DFT results

| compound | space group | functional | mean atomic volume [Å^3/atom] | experiment |
|---|---|---|---|---|
| YRh2 | Fd-3m | DFT (r2SCAN) | 17.6 | volume = 17.29 Å³/atom (diffraction) |
| Cu3 In3 O8 | C2/m, monoclinic | DFT (r2SCAN) | 12.0 | - |
| Zn8SnSi7Sb4As12 | P1 | r²SCANh | 23.2 | - |
| Ti2ZnN MAX phase | - | DFT (r2SCAN) | 13.0 | - |
| BaTeO3 (barium tellurite) | P21/m, monoclinic | HSEsol | 18.0 | volume = 18.76 Å³/atom (diffraction) |
| O2 Sc1 Sn1 | R-3m, rhombohedral | DFT (r2SCAN) | 14.9 | - |
| Ba8Zr7VO24 | I4/mmm | r²SCAN0 | 14.3 | - |
| aluminate sodalite Ca4Al6O12S | - | DFT (r2SCAN) | 16.0 | - |
| Al1 B2 Bi1 O6 | R-3, rhombohedral | HSEsol | 10.0 | - |
| La1 Mn4 Si2 | Cmmm, orthorhombic | DFT (r2SCAN) | 17.8 | - |
| Au3 Lu1 | Pmmn, orthorhombic | DFT (r2SCAN) | 19.1 | - |
| Rb2TiSi3O9 | P63/m | DFT (r2SCAN) | 13.8 | volume = 13.65 Å³/atom (diffraction) |